Computed values

DFT-LDA gives LiAgFeTe2 (lithium silver iron telluride) (C2/m, #12) (remark: not the ground state) a theoretical E_gap of 0.00 eV. vdW-DF predicts that beta-Mn2V2O7 (-1.2% [010] uniaxial strain) has a theoretical E_gap of 0.61 eV. As measured, unstrained Mn2V2O7 (beta, monoclinic thortveitite-like, C2/m) has a band gap of 1.75 eV (powder, UV-vis diffuse reflectance). SCAN predicts that In2AlNAs2 (Imm2, #44) (applied [001]–[010] shear of +1.2%) has a theoretical E_gap of 0.00 eV. HSE06 hybrid DFT gives CdS (P63mc) a theoretical E_gap of 2.11 eV. In the lab, CdS (sphalerite, F-43m) shows a band gap of 2.4 eV. rSCAN gives GaBAsSb (R3m) a theoretical E_gap of 0.91 eV. r2SCAN meta-GGA gives Ta2NbC3 (tantalum niobium carbide) (Immm, #71) a theoretical E_gap of 0.00 eV. r2SCAN meta-GGA predicts that ScTe (P63/mmc) (-1.5% uniaxial strain along [11-20]) has a theoretical E_gap of 0.00 eV. DFT-LDA gives CrTiHfN3 (chromium titanium hafnium nitride) (Imm2, #44) ((001) in-plane biaxial strain of +1%) a theoretical E_gap of 0.00 eV. revTPSS predicts that Pt2Al3 intermetallic (P-3m1, #164) (external pressure of 12 GPa) has a theoretical E_gap of 0.00 eV. HSE06@PBE gives ordered Mg0.25Cd0.5Zn0.25Se (I-4, #82) a theoretical E_gap of 1.94 eV. RPBE predicts that ordered Hf0.25Zr0.75N (P-6m2, #187) has a theoretical E_gap of 0.00 eV. revTPSS gives hcp Mg (external pressure of 1.5 GPa) a theoretical E_gap of 0.00 eV. Experiment gives Mg (hex, P63/mmc) at ambient pressure a band gap of 0 eV (a metal, no gap).